DFT results

Formula, Space group, System, Functional, Remark, Result, expt.
Ni5Ag3In4, P3m1, +4.5% uniaxial strain along [11-20], PBEsol, -, "density of states within about 0.4 eV of the Fermi level 0.610 states/eV per atom; uniaxial stress, positive in tension 2.161 GPa", -
FeLaO6Ti2, "R3, no. 146", -, rSCAN, -, net moment 0.3 μB/atom, -
TiCuAgF8, P3m1, at 8 GPa, r2SCAN, -, volume 12 Å³/atom, -
CdAuSn, F-43m, -, PBEsol, -, volume 23 Å³/atom, -
Al4CoNiW2, "P4/mmm, no. 123", -, r2SCAN, -, density of states within about 0.2 eV of the Fermi level 0.385 states/eV per atom, -
AlCdMg6, "P4/mmm, no. 123", -, PET-OMAD-S (machine-learned potential), -, lowest optical phonon at the zone centre (negative if imaginary) 86.37 cm⁻¹, -
CrSb2Zr6, "P-62m, no. 189", -, optB86b-vdW, -, energy of formation -0.4 eV/atom, -
Bi2Cs3K2Rb, "P3m1, no. 156", -, WC, -, calculated band gap 0.0 eV, -
Co4Ir2MoNb, "Cmmm, no. 65", -, PBEsol, -, energy of formation -0.2 eV/atom, -
CrIr6Zr, "P4/mmm, no. 123", on the lattice of VCrIr6, LDA, -, net moment 0.1 μB/atom, -
In2Ni3, "Fddd, no. 70", -, SevenNet-l3i5 (machine-learned potential), -, energy of formation 0.1 eV/atom, -
B2Ce3N3Ni2, "I4/mmm, no. 139", -1% biaxial strain in the (001) plane, r2SCAN, -, calculated band gap 0.0 eV, -
Al2Co2Ni, "R3m, no. 160", -, PBEsol, without LO-TO splitting, top optical phonon 401 cm-1, -
MnTe, P4/nmm, on the lattice of CoTe, rVV10, -, density of states within about 0.2 eV of the Fermi level 0.791 states/eV per atom; mean Fermi velocity 2.686 10⁵ m/s; spin polarisation near the Fermi level 25.76 %; largest spin moment on one atom 1.710 μB, "unstrained MnTe (NiAs type, P63/mmc): ordered moment = 5 μB (for Mn)"
CeRu2BP, Cmcm, -, HISS, -, calculated band gap 0.0 eV, -
B2Co3Ga2, "Cmmm, no. 65", -, r2SCAN, -, energy of formation -0.1 eV/atom, -
CdI3Na, "R-3, no. 148", -, HSE06, -, calculated band gap 3.4 eV, -
AgCu, "P21/m, no. 11", -, HSE06, -, calculated band gap 0.0 eV, -
CeSF, P4/nmm, -0.75% biaxial strain in the (001) plane, PET-OMat-S (machine-learned potential), -, volume 18 Å³/atom, unstrained CeSF (P4/nmm): volume = 18.45 Å³/atom (diffraction)
H4Si, "I-43m, no. 217", -, rev-vdW-DF2, -, energy of formation 0.0 eV/atom, -
Sc3SbTe2, C2/c, -, PET-OMat-S (machine-learned potential), -, shear modulus (Hill average) 28.22 GPa; Young's modulus (Hill average) 73.36 GPa; highest zone-centre vibration of the computed cell 213.9 cm⁻¹; energy relative to the Immm order -0.193 meV/atom; Poisson's ratio (Hill average) 0.300; longitudinal speed of sound in a polycrystal 4.228 km/s, -
LaGa2, P6/mmm, -2.4% biaxial strain in the (11-20) plane, PBEsol, -, "density of states within about 0.2 eV of the Fermi level 0.609 states/eV per atom; mean Fermi velocity 4.331 10⁵ m/s; energy relative to the unstrained cell 13.83 meV/atom; mean in-plane stress, positive in tension -4.043 GPa", -
Mo3Ti4, "Cm, no. 8", -1% biaxial strain in the (010) plane, PBEsol, -, volume 16 Å³/atom, -
C12H12Br2Cl2CuN2, P-1, +1.5% biaxial strain in the (001) plane, rVV10, -, volume 12 Å³/atom, "unstrained C12H12Br2Cl2CuN2 (P-1): volume = 12.40 Å³/atom (111 K, diffraction)"
In7GaP2As6, Pmm2, +2% biaxial strain in the (001) plane, r2SCAN, doubtful: the gap is so narrow that the bands may be crossed or inverted, calculated band gap 0.1 eV, -
Al2Ca2InS8V, "P-42m, no. 111", -, LDA, -, net moment 0.1 μB/atom, -
HgTa2O6, P42/mnm, +1.5% biaxial strain in the (001) plane, PBEsol, -, "energy relative to the unstrained cell 3.636 meV/atom; mean in-plane stress, positive in tension 3.390 GPa", -
Ga7N5P2, "I-4m2, no. 119", -, LDA, -, density of states within about 0.4 eV of the Fermi level 0.071 states/eV per atom, -
cubic FeO3Sr, -, -, HSE06, -, volume 11 Å³/atom, -
C9H9ClO3, "P21, no. 4", at 1 GPa, r2SCAN+D3(BJ), -, lowest optical phonon at the zone centre (negative if imaginary) 32.38 cm⁻¹, -
Mn3P4, Immm, -, r2SCAN, -, density of states within about 0.2 eV of the Fermi level 0.554 states/eV per atom; spin polarisation near the Fermi level -25.88 %; largest spin moment on one atom 3.794 μB, -
CrTi2, "I4/mmm, no. 139", -3% biaxial strain in the (001) plane, SCAN, -, volume 15 Å³/atom, -